First-principles data

With DFT (r2SCAN), we obtain for Co4HfZrSi4 in Cmmm (remark: doubtful: it includes the strain energy of another functional's geometry) a formation energy per atom of -0.74 eV atom⁻¹.
With LAK, we obtain for ordered ZnS0.5Se0.5 in P3m1 (biaxially strained by +2.25% in the (0001) plane) a cell volume per atom of 22.8 Å³/atom.
Calculations on ordered W0.5Mo0.5 in Cmmm (biaxially strained by -3% in the (001) plane) with DFT (LDA) yield a density of states N(E) averaged over approximately E_F ± 0.2 eV of 0.549 states/eV per atom and an average Fermi velocity of 8.035 10⁵ m/s.
With optB88-vdW, we obtain for an ultrathin sheet of MgGaAlS4 a formation energy per atom of -1.03 eV atom⁻¹.
Calculations on Al3PAs2 in P3m1 with PET-OMAD-S (machine-learned potential) yield a cell volume per atom of 22.0 Å³/atom.
Calculations on β-carborundum ([001]–[110] shear strain: +1.2%) with DFT-PBEsol (remark: doubtful) yield an electron effective mass of 0.29 m_e. Experimentally, unstrained SiC (zincblende, F-43m) has an electron mass of 0.31 m_e.
With GFN1-xTB (tight binding), we obtain for zinc-blende gallium mononitride (uniaxial [001] strain of +2.4%) a cell volume per atom of 13.0 Å³/atom. Experimentally, unstrained GaN (P63mc) has a volume of 11.52 Å³/atom (diffraction).
Calculations on ordered Cd0.5Mg0.5S in P3m1 with DFT-PBEsol yield a crystallographic density D_x of 3.518 g/cc, a mean distance to the closest neighbouring atom of 2.474 Å, a lattice parameter a of 4.070 Å, a cell length c of 13.22 Å and an average Mg-site bond length (4 nearest neighbors) of 2.461 Å.
Calculations on Co3Cu in Pmmm with DFT-PBEsol yield a formation energy per atom of 0.11 eV atom⁻¹.
Calculations on Hf2SnPbO6 in P4/mmm with SevenNet-l3i5 (machine-learned potential) yield a formation energy per atom of -2.49 eV atom⁻¹.
With DFT-PBEsol, we obtain for ZrGeSi2O8 in I-4 (+1.5% biaxial strain in (001), no Poisson relaxation) (remark: doubtful) a hole effective mass (harmonic mean over directions) of 1.255 m_e.
Calculations on PtPdTe2 in Pmmm with WC yield a density of states N(E) averaged over approximately E_F ± 0.2 eV of 0.190 states/eV per atom and an average Fermi velocity of 5.227 10⁵ m/s.
Calculations on Zr2GeSiO8 in C2 with HSE06@PBE yield a calculated minimum direct energy gap of 6.370 eV.
With DFT-PBEsol, we obtain for ZnSnO3 (zinc tin trioxide) in R32 (pressurized to 7.5 GPa) a lattice parameter a of 5.219 Å, a cell length c of 13.97 Å, a crystallographic density D_x of 7.017 g/cc, a mean distance to the closest neighbouring atom of 2.008 Å, a min. O–1NN distance of 1.996 Å and a longest O–neighbour distance in the first coordination sphere of 2.229 Å.
Calculations on ZrSi5C4Ge2 in Pmm2 with GFN1-xTB (tight binding) (remark: doubtful: it relaxed to a cell whose proportions differ from the given one's by over 8%) yield a cell volume per atom of 15.0 Å³/atom.
With PET-OMat-S (machine-learned potential), we obtain for Ni3Fe2Mn in P4/mmm (biaxially strained by +0.8% in the (001) plane) an elastic strain energy of 0.606 meV per atom and a direction-averaged in-plane stress σ_ip (positive for tension) of 0.971 GPa.